Calculated properties

N12 run on BaSrGeS4 (P21/m) finished: calculated largest gap near EF = 2.690 eV, calculated energy separation between the highest filled and lowest empty states = 2.690 eV
HSE06 hybrid DFT run on KNaMg2Bi2 (P4mm), Te_Bi defect (site 1 of 2), 1 out of 8 finished: calculated largest gap near EF = 0.645 eV, calculated energy separation between the highest filled and lowest empty states = 0.000 eV
HSE06 hybrid DFT run on Cs4HBr3 (Cmmm), Te_Br defect (site 1 of 2), 16.7% Te doping finished: calculated largest gap near EF = 3.004 eV, total spin magnetic moment of the cell = 1 Bohr magnetons
M06-SX run on Sr2SnO4 (Cmce), Pb substituting for Sr, 1 in 8 finished: calculated largest gap near EF = 4.533 eV, calculated energy separation between the highest filled and lowest empty states = 4.533 eV [measured: undoped Sr2SnO4 (Cmce): optical gap = 4.6 eV (roughly, at an unstated temperature, by optical absorption)]
HSE06 hybrid DFT run on Cs2AuSb (Cmcm), Te_Sb defect, 1 out of 8 finished: calculated largest gap near EF = 1.141 eV, calculated energy separation between the highest filled and lowest empty states = 0.000 eV
HSE06 hybrid DFT run on IrAsTe (P213), neutral Ir-on-Te antisite, 48-atom cell finished: calculated largest gap near EF = 0.729 eV, calculated energy separation between the highest filled and lowest empty states = 0.627 eV, total spin magnetic moment of the cell = 1 Bohr magnetons, maximum site-projected spin moment = 0.672 Bohr magnetons
HSE06 hybrid DFT run on CdAt3 (C2), Te substituting for At (site 1 of 4), 1 in 24 (remark: doubtful) finished: calculated largest gap near EF = 1.264 eV
HSE06 hybrid DFT run on InAl2BP4 (R3m), O_i^{0} defect, 32-site supercell finished: calculated largest gap near EF = 0.699 eV, calculated energy separation between the highest filled and lowest empty states = 0.699 eV
HSE06 hybrid DFT run on Pb3Cd5S6Te2 (Cm), Vac_Cd^{0} defect (site 4 of 5), 32-site supercell finished: calculated largest gap near EF = 1.867 eV, calculated energy separation between the highest filled and lowest empty states = 1.867 eV
HSE06 hybrid DFT run on rorisite (CaFCl) (P4/nmm), neutral Cl vacancy, 48-atom cell finished: calculated largest gap near EF = 5.101 eV, calculated energy separation between the highest filled and lowest empty states = 1.377 eV, total spin magnetic moment of the cell = 1 Bohr magnetons, maximum site-projected spin moment = 0.019 Bohr magnetons
DFT (PBEsol) run on CsFeF4 (Pbcm), Co_Fe defect, 25% Co doping (remark: not the ground state; doubtful: the moment doesn't fit the electron count, so bands are partly filled on this k-mesh) finished: calculated largest gap near EF = 0.330 eV, calculated energy separation between the highest filled and lowest empty states = 0.000 eV
DFT-LDA run on CaYAgS3 (C2/m), Bi_S defect (next to 4 Ag and 2 Y), 1 out of 18 finished: calculated largest gap near EF = 0.286 eV, calculated energy separation between the highest filled and lowest empty states = 0.000 eV